## LaYAl2O6 (space group P4/mmm)
GGA-PBEsol results
remark: doubtful
hole mass (harmonic mean over directions): 0.833 m_e

## BiSc2AlO6 (space group R3), on the lattice of BiFe2AlO6
GGA-PBE results
hole mass (harmonic mean over directions): 3.164 m_e

## Fe5Co2PdNi2 (space group P4/mmm), +1.5% uniaxial strain along [001]
vdW-DF-C09 results
magnetic moment: 1.9 μB per atom

## Ca3BPO3 (space group P63/mmc)
optB86b-vdW results
electron effective mass: 0.32 electron masses

## WMoSe4 (space group P-6m2), +0.5% biaxial strain in the (0001) plane
PBE+D3(BJ) results
electron effective mass: 0.51 electron masses

## PdSi (space group F-43m)
DFT-LDA results
volume: 19 Å³ per atom
measured: PdSi (Pnma): volume = 14.51 Å³/atom (diffraction)

## Ba2ZrPbO6 (space group P4/mmm)
DFT-LDA results
remark: doubtful: it includes the strain energy of another functional's geometry
formation energy: -2.8 eV per atom

## PbSnO2 (space group P4/nmm), +1.6% biaxial strain in the (001) plane
PBE+D3(BJ) results
lowest optical phonon at the zone centre (negative if imaginary): 36.58 cm⁻¹

## WMo2 (space group Fmmm), under biaxial strain of +1% in the (100) plane
GGA-PBE results
lattice constant a: 3.148 Å
lattice constant b: 4.527 Å
lattice constant c: 13.60 Å
density: 12.88 g/cm³
mean distance to the nearest neighbour: 2.755 Å
shortest distance from Mo to its first shell of neighbours: 2.754 Å

## Pt3Ni2Ge2Si3 (space group Cmmm)
PBE+D3(BJ) results
density of states within about 0.2 eV of the Fermi level: 0.410 states/eV per atom

## Ga2AlP2As (space group P3m1), 6 GPa
AM05 results
volume: 20 Å³ per atom

## WMoS6 (space group Amm2)
rVV10 results
calculated band gap: 0.0 eV